{"formula": "orthorhombic Rb₂TlAsO₄", "sg": "No. 44", "xc": "DFT-PBEsol", "remark": "without LO-TO splitting", "top zone-centre optical mode [cm^-1]": 779}
{"formula": "TiPtSi", "sg": "P-62m", "xc": "PET-OMAD-S (machine-learned potential)", "remark": "without LO-TO splitting", "top zone-centre optical mode [cm^-1]": 403}
{"formula": "trigonal AlBP₂", "sg": "No. 156", "case": "under uniaxial strain of +2% in the [11-20] direction", "xc": "PET-MAD-S 1.6 (machine-learned potential)", "volume per atom [Å³ per atom]": 16.2}
{"formula": "CuPdAg4", "sg": "Pmmm", "xc": "WC", "remark": "doubtful", "density of states N(E) averaged over approximately E_F ± 0.2 eV [states/eV per atom]": 0.268}
{"formula": "tetragonal TiPd", "sg": "No. 129", "xc": "DFT-PBEsol", "ρ_ab (phonon-limited, 300 K) [uOhm cm]": 18.93, "c-axis electron-phonon resistivity at 300 K [uOhm cm]": 32.18, "electron-phonon coupling strength λ": 0.375, "electron mean free path at 300 K [nm]": 5.402}
{"formula": "tetragonal Ta₄AlW₅", "sg": "No. 123", "xc": "HISS+SOC", "volume per atom [Å³ per atom]": 16.5}
{"formula": "Ba2CaTa2O8", "sg": "R-3m", "xc": "r2SCAN+D3(BJ)", "calculated band gap [eV]": 4.89}
{"formula": "trigonal Zr₃Ta₂AlC₂", "sg": "No. 156", "xc": "SevenNet-0 (machine-learned potential)", "compression modulus [GPa]": 131}
{"formula": "orthorhombic TaTi₂Mo₉", "sg": "No. 71", "xc": "DFT-HSE06", "enthalpy of formation [eV/atom]": -0.13}
{"formula": "α-hexacelsian (BaAl₂Si₂O₈)", "xc": "DFT-r2SCAN", "calculated band gap [eV]": 5.57}
{"formula": "SiP", "sg": "R-3m", "xc": "HSE06+D3(BJ)", "calculated minimum direct band gap [eV]": 2.741, "experiment": "SiP (Cmc21): band gap 1.71 eV"}
{"formula": "hexagonal SiC", "sg": "No. 187", "case": "at p = 1 GPa", "xc": "r2SCAN+rVV10", "volume per atom [Å³ per atom]": 13.6, "experiment": "SiC (R3m) at ambient pressure: volume 10.36 Å³/atom (diffraction)"}